| Formula | Symmetry | Case | experimental value | Method | Result |
|---|---|---|---|---|---|
| Hf3Ti2Al3 (10-12) | P6_3/mcm | - | - | r²SCAN | γ_surf 2.0 J m-2 |
| SnGeTe3 | P-31m | - | - | r2SCAN+rVV10 | V/N 32 A^3/atom |
| Pb3O2Se | Cmcm | - | - | the Bethe-Salpeter equation for an X-ray absorption spectrum (on r2SCAN's bands) | O K-edge XANES first-peak cross section (BSE) 1.92 Mb |
| HfCuSiAs | P4/nmm | (102) surface | - | r²SCAN | work function 4.2 eV |
| CsTlCaO3 | Cmcm | - | - | r2SCAN0 | optical permittivity ε_opt 3.59; lowest Γ-point optical vibrational wavenumber 38 cm⁻¹; highest zone-centre vibrational frequency including the LO shift 656 cm⁻¹ |
| BaIn2Te2S2 | Cccm | - | - | HSE06 | computed bandgap energy 2.5 eV |
| D023 zirconium trialuminide | I4/mmm | - | Young's modulus = 200 GPa (295 K, Berkovich nanoindentation) | r²SCAN | shear elastic modulus 91 GPa; elastic modulus 214 GPa |
| RbAgGeF6 | P312 | - | - | r2SCAN+rVV10 | shear elastic modulus 6 GPa; elastic modulus 16 GPa |